DFT results

Crystal, Symmetry, Case, Functional, Remark, E_form [eV atom⁻¹], experiment
CsInBiH (cesium indium bismuth hydride), "P3m1, trigonal", -, r2SCAN, doubtful: it includes the strain energy of another functional's geometry, -0.36, -
rock-salt scandium phosphide, -, -, HSE06, doubtful: it includes the strain energy of another functional's geometry, -1.69, "formation enthalpy -343 kJ/mol (298 K, Knudsen effusion at 1767-2209 K)"
ordered Sc₀.₂In₀.₄Al₀.₄N, "R3m, rhombohedral", R3m order with 10% unlike pairs, PET-OMat-S (machine-learned potential), -, -0.79, -
cubic zirconium dioxide, "Fm3̄m, cubic", -, PBEsol, -, -3.52, "ZrO2 (monoclinic, P21/c): formation enthalpy -1100.6 kJ/mol (298 K)"